[rigid-ion Morse (force field)] SnGeO4 (P-421m, no. 113), (100) slab, 6.9 Å slab: surface energy γ = 2.0 J/m²
[PBE+D3] La3Al3N2O6 (Cm, no. 8), neutral vacancy on the Al sublattice (VAl) (3-fold site), 28-atom simulation cell, with respect to the elemental phases (remark: doubtful: it includes the strain energy of another functional's geometry): defect formation enthalpy ΔHf = 8.1 eV
[revPBE] AlVC2 (P63mc), (11-20) surface, 4.9 Å film: VBM depth below vacuum = 4.2 eV
[PBE] WSSe, atomically thin sheet (remark: doubtful): conduction band minimum below the vacuum level = 4.1 eV
[r2SCAN] Sn2GeSeTe2 (P3m1, no. 156), neutral vacancy on the Sn sublattice (VSn) (next to 6 Te), 24-atom simulation cell, with respect to the elemental phases (remark: doubtful): defect formation enthalpy ΔHf = 0.7 eV
[PBE] zinc-blende GaN (F-43m): computed energy band gap = 1.6 eV; vs measured: band gap = 3.3 eV (cubic)
[PBE] potassium barium ruthenium oxide KBa3Ru2O9 (P63/mmc, no. 194), neutral interstitial O (O_i), 30 atoms/cell: computed electronic gap between occupied and empty levels = 0.000 eV
[PBEsol] Heusler ScCu2In, (110) slab, 4.5 Å slab: work function φ = 4.0 eV
[r2SCAN] lead zirconium oxide PbZrO3 (Amm2, no. 38): cell volume per atom = 15 Å^3/atom; vs measured: volume = 14.36 Å³/atom (diffraction)
[PBE] Pt2In3Ga intermetallic (P-4m2, no. 115), neutral vacancy on the In sublattice (VIn) (site 2 of 3), 24 atoms/cell: mean radial displacement of the defect's first coordination shell (positive outward) = 0.067 Å, displacement d_max of the most displaced host atom = 0.127 Å
[PBEsol] cobalt nickel silicide Co2NiSi6 (I4/mmm, no. 139), (101) slab, 14.8 Å slab: N(E) within ~0.2 eV of EF = 0.349 states/eV per atom
[PBE] yttrium aluminum oxide YAlO3 (R3, no. 146), neutral interstitial Li (Li_i), 40 atoms/cell: displacement d_max of the most displaced host atom = 0.213 Å